Simulation summary

When Sc9Ni2Pd (Immm) is calculated with r2SCAN meta-GGA, the density of electronic states g(E) within roughly 0.4 eV on either side of the Fermi level is 0.972 states/eV per atom, the Γ-point frequency of the computational cell's topmost phonon branch is 251.5 1/cm and the mixing energy relative to Sc₃Ni and Sc₃Pd in the Immm structure is 4.395 meV per atom.
When PdAuCuSn (P1̄) is calculated with HSE06 hybrid DFT, the density of electronic states g(E) within roughly 0.4 eV on either side of the Fermi level is 0.306 states/eV per atom.
When Cu2GeSe3 (P31m) is calculated with HSE06 hybrid DFT, the density of electronic states g(E) within roughly 0.4 eV on either side of the Fermi level is 0.274 states/eV per atom.
When Sc₃CoNiZn (I4/mmm) is calculated with HSE06 hybrid DFT (remark: doubtful: the cells may be in different spin or electronic states, so their differences needn't come from the stated change), the density of electronic states g(E) within roughly 0.4 eV on either side of the Fermi level is 0.486 states/eV per atom, the Γ-point frequency of the computational cell's topmost phonon branch is 273.6 1/cm and the mixing energy relative to Sc₃Co₂Zn and Sc₃Ni₂Zn in the P4/mmm structure is 142.2 meV per atom.
When chromium monoselenide (P6₃/mmc) is calculated with r2SCAN meta-GGA, the density of electronic states g(E) within roughly 0.4 eV on either side of the Fermi level is 0.405 states/eV per atom, the spin polarization P close to the Fermi level is 95.46 %, the Γ-point frequency of the computational cell's topmost phonon branch is 245.0 1/cm and the largest local magnetic moment (spin contribution) is 3.858 Bohr magnetons. In experiments on it, the ordered moment is 2.9 μB (powder, for Cr, in the basal plane, neutron diffraction).
When Zr₃SnSe₈ (R3̄m) is calculated with rev-vdW-DF2, the density of electronic states g(E) within roughly 0.4 eV on either side of the Fermi level is 0.233 states/eV per atom.
We ran r2SCAN+rVV10 on TaGa₂F₈ (C2/m) and found that its density of electronic states g(E) within roughly 0.4 eV on either side of the Fermi level is 0.053 states/eV per atom.
We ran r2SCAN meta-GGA on Ni₄CuAgAl₆ (C2/m) and found that its density of electronic states g(E) within roughly 0.4 eV on either side of the Fermi level is 0.279 states/eV per atom.
We ran r2SCAN-L on HfZr₅Rh₄Cu₂ (I4mm) (+1.5% (110) biaxial strain) and found that its density of electronic states g(E) within roughly 0.4 eV on either side of the Fermi level is 0.877 states/eV per atom.
We ran r2SCAN meta-GGA on khatyrkite (Al₂Cu) and found that its density of electronic states g(E) within roughly 0.4 eV on either side of the Fermi level is 0.319 states/eV per atom.
We ran HSEsol on PbGe5P6 (Cm) and found that its density of electronic states g(E) within roughly 0.4 eV on either side of the Fermi level is 0.049 states/eV per atom.
We ran DFT (PBEsol) on Ti5MoCN5 (P3m1) and found that its density of electronic states g(E) within roughly 0.4 eV on either side of the Fermi level is 0.419 states/eV per atom, its VRH shear modulus G is 183.9 GPa, its Hill Young's modulus EH is 459.2 GPa, its elastic constant C11 is 531.9 GPa, its elastic constant C12 is 166.5 GPa and its elastic constant C13 is 209.4 GPa.